Calculated properties

- MnSb2O6 [P-31m]: r²SCAN maximum local spin moment 4.591 μ_B [expt.: MnSb2O6 (P321): ordered moment = 4.12 μB (for Mn, 6 K, neutron powder diffraction)]
- Cs5AuAs2 [R-3m]: GGA-PBEsol bulk modulus K 17 GPa
- cubic Ba4AsS3 [No. 221], biaxial ε∥ = +3.6%, (111) plane: LDA electronic DOS in a window of about ±0.2 eV centered on the Fermi energy 0.567 states/eV per atom
- trigonal PdTl2F6 [No. 164]: BEEF-vdW electron band mass 3.66 m_0
- tetragonal ZrHf2Al4 [No. 139], lattice parameters set to ZrTa2Al4 values: SG4 R(589 nm) 52.35 %, real part of the complex refractive index at 589 nm 3.420, imaginary refractive index (589 nm) 3.028, real part of the complex refractive index at 193 nm 1.578, imaginary refractive index (193 nm) 2.639
- tetragonal Hf8Ru3Au [No. 123]: PET-OMat-S (machine-learned potential) VRH shear modulus G 63.30 GPa, modulus of elasticity (Hill average) 165.7 GPa, elastic stiffness c11 266.4 GPa, elastic stiffness c12 79.90 GPa, elastic stiffness c13 102.7 GPa, elastic stiffness c33 199.7 GPa
- hexagonal CrMoP2 [No. 187], P-6m2 ordering, 6% unlike pairs: r²SCAN electronic DOS in a window of about ±0.4 eV centered on the Fermi energy 0.488 states/eV per atom, energy per atom referenced to the P-6m2-ordered phase with 12% unlike pairs 2.908 meV per atom
- Na2AgTlF6 [R3], -1% biaxial strain in the (11-20) plane: HSE06 calculated lowest direct bandgap 2.941 eV, total energy per atom referenced to zero strain 0.713 meV per atom, average in-plane stress (tensile positive) -0.525 GPa
- orthorhombic SrCa2MoN4 [No. 31], under 8 GPa: N12 mean atomic volume 13.8 Å^3/atom
- tetragonal CaNiO [No. 131]: r²SCAN density ρ 4.415 g/cm³, average distance from each atom to its closest neighbor 2.020 Å, a-axis length 3.612 Å, lattice constant c 6.618 Å, average distance from the O site to its 2 nearest neighbors 1.806 Å
- Fe6PtPd [Fm-3m]: GGA-PBEsol total magnetic moment per atom 2.07 μ_B/atom
- tetragonal IrPt4Ni3 [No. 139]: GGA-PBEsol mean atomic volume 13.3 Å^3/atom
- trigonal Hg2Be4Se3Te3 [No. 156]: SG4 calculated energy gap 0.00 eV
- monoclinic Fe4PtNi3 [No. 12]: r²SCAN (remark: doubtful: it includes the strain energy of another functional's geometry) formation energy from the elements -0.15 eV/atom
- hexagonal magnesium indium sulfide (MgIn2S4) [No. 186]: HSE06@PBE calculated lowest direct bandgap 1.562 eV
- orthorhombic CaYCu2Ga4 [No. 38]: MS0 (remark: doubtful: it includes the strain energy of another functional's geometry) formation energy from the elements -0.51 eV/atom
- monoclinic Co3AuIn5Sn3 [No. 8]: SevenNet-0 (machine-learned potential) mean atomic volume 21.1 Å^3/atom
- GeSbTe3 [P21/m], +0.75% shear strain between [010] and [100]: HSE06 (remark: doubtful) electronic DOS in a window of about ±0.2 eV centered on the Fermi energy 0.409 states/eV per atom
- rhombohedral Ag6Cu [No. 148]: MACE-MPA-0 (machine-learned potential) mean atomic volume 17.3 Å^3/atom
- α-germanium selenide [No. 62], biaxial ε∥ = +3%, (001) plane: rev-vdW-DF2 mean atomic volume 24.1 Å^3/atom [expt.: unstrained GeSe (Pnma): volume = 22.91 Å³/atom (diffraction)]
- monoclinic BiIn2GaTe6 [No. 8]: rev-vdW-DF2 mean atomic volume 32.7 Å^3/atom
- trigonal Pb2MnO3 [No. 164]: r²SCAN mean atomic volume 14.7 Å^3/atom
- CuAl2-type In2Cu: r²SCAN electronic DOS in a window of about ±0.4 eV centered on the Fermi energy 0.353 states/eV per atom
- Zr3VS3Se5 [P3m1]: GAM degree of spin polarisation around EF 20.26 %, maximum local spin moment 1.685 μ_B